tetragonal Ba<sub>4</sub>SbAsO (I4mm) by HSE06 => computed minimum vertical gap between the valence and conduction bands 1.20 eV
LiMgVO4 (Cmcm) by HSE06 => computed minimum vertical gap between the valence and conduction bands 5.20 eV [measured: band gap = 3.43 eV (powder, UV-Vis diffuse reflectance)]